| Crystal | Symmetry | System | Theory | Calculated E$_g$ (direct) [eV] | lab value |
|---|---|---|---|---|---|
| α-quartz silica | P3$_1$21, trigonal | +2.25% biaxial strain in the (0001) plane, other dimensions held | mBJ | 8.576 | unstrained SiO2 (P42/mnm): optical gap 8.75 eV (single crystal, 290 K, optical absorption threshold) |
| HfZrO$_4$ (HZO) | P2$_1$/m, monoclinic | - | LDA | 4.222 | - |